DFT results

Zr4Ir (space group I4/m), compare: mixture by GGA-PBEsol → V_0 (PBEsol) 20.03 Å³ per atom, E_f (PBEsol) -0.380 eV per atom
X2-scandium monosilicate, compare: mixture by GGA-PBEsol → V_0 (PBEsol) 11.62 Å³ per atom, E_f (PBEsol) -3.353 eV per atom
rock-salt TiN (space group Fm-3m), compare: elements by GGA-PBEsol → V_0 (PBEsol) 9.29 Å³ per atom, E_f (PBEsol) -1.920 eV per atom [measured: volume 9.49 Å³/atom (diffraction), formation enthalpy -336.6 kJ/mol (face-centred cubic, 298 K)]
YRh5 (space group P6/mmm), compare: mixture by GGA-PBEsol → V_0 (PBEsol) 16.34 Å³ per atom, E_f (PBEsol) -0.261 eV per atom [measured: volume 16.38 Å³/atom (diffraction)]
TiCo5 (space group Cmmm), compare: mixture by GGA-PBEsol → V_0 (PBEsol) 10.93 Å³ per atom, E_f (PBEsol) -0.168 eV per atom, largest magnetic moment on any atom in GGA-PBEsol 1.36 μ_B
TiNiAs (space group Pnma), compare: elements by GGA-PBEsol → V_0 (PBEsol) 13.36 Å³ per atom, E_f (PBEsol) -0.849 eV per atom
Sc3RhC4 (space group C2/m), compare: mixture by GGA-PBEsol → V_0 (PBEsol) 11.31 Å³ per atom, E_f (PBEsol) -0.578 eV per atom [measured: volume 11.55 Å³/atom (diffraction)]
NbAu (space group Cmme), compare: elements by GGA-PBEsol → V_0 (PBEsol) 17.16 Å³ per atom, E_f (PBEsol) -0.140 eV per atom